Simulation summary

At the PBEsol+D3(BJ) level, Mg2PCl (R3m) (remark: doubtful: the gap is so narrow that the bands may be inverted) shows an electron effective mass of 0.16 m_e. According to PBE+U, LiCoHfO4 (Imma) has a maximum local spin moment of 0.000 μB. According to WC, GaB3P4 (P-43m) has a calculated electronic band gap of 0.23 eV. At the vdW-DF-C09 level, LiH2N (Fddd) shows a total energy with respect to the I-4 structure of 0.27 meV per atom. According to PBE+D3, In2AlN2Sb (Imm2) has an electronic DOS in a window of about ±0.2 eV centered on the Fermi energy of 0.241 states/eV per atom. According to SevenNet-l3i5 (machine-learned potential), MgSnNb2O8 (Amm2) has a lowest zone-centre optic mode frequency (negative when imaginary) of -150.3 1/cm. According to GFN1-xTB (tight binding), Pb3CdTe4 (I4/mmm) has a V/N of 29.9 Å3/atom. At the HSE06 level, TaHfCN (Pmm2) shows a calculated electronic band gap of 0.00 eV. At the PBEsol level, ordered HfSn0.5Si0.5O4 (I-4m2) (remark: without LO-TO splitting) shows a highest phonon wavenumber at q = 0 (without LO–TO splitting) of 943 1/cm. According to CHGNet 0.3.0 (machine-learned potential), VSi (Fm-3m) has a bulk modulus K of 148 GPa. In experiments on ZnGeN2 (Pna21), the highest zone-centre phonon is 785.9 cm⁻¹ (single crystal, polarized micro-Raman). At the PET-OMat-S (machine-learned potential) level, zinc germanium nitride (ZnGeN2) (P3m1) (remark: without LO-TO splitting) shows a highest phonon wavenumber at q = 0 (without LO–TO splitting) of 736 1/cm. At the r²SCAN level, CsTlCl3 (Fm-3m) shows a hole effective mass mh* harmonically averaged over directions of 0.613 m_e.